ZrSnS3 [Pnma, orthorhombic] by r2SCAN+D3 (remark: without LO-TO splitting) => highest zone-center phonon 338 cm-1 [experiment: highest zone-centre phonon = 331.5 cm⁻¹ (single crystal, 5 K, Raman)]
C [Fd-3m] by MS2 (remark: without LO-TO splitting) => highest zone-center phonon 1366 cm-1 [experiment: highest zone-centre phonon = 1333 cm⁻¹ (diamond, single crystal, confocal micro-Raman)]
spinel cadmium dichromium tetraoxide by HSEsol (remark: without LO-TO splitting) => highest zone-center phonon 719 cm-1 [experiment: highest zone-centre phonon = 647 cm⁻¹ (cubic spinel, single crystal, 290 K, Raman scattering)]
stibnite (diantimony trisulfide) by HSE06 (remark: without LO-TO splitting) => highest zone-center phonon 360 cm-1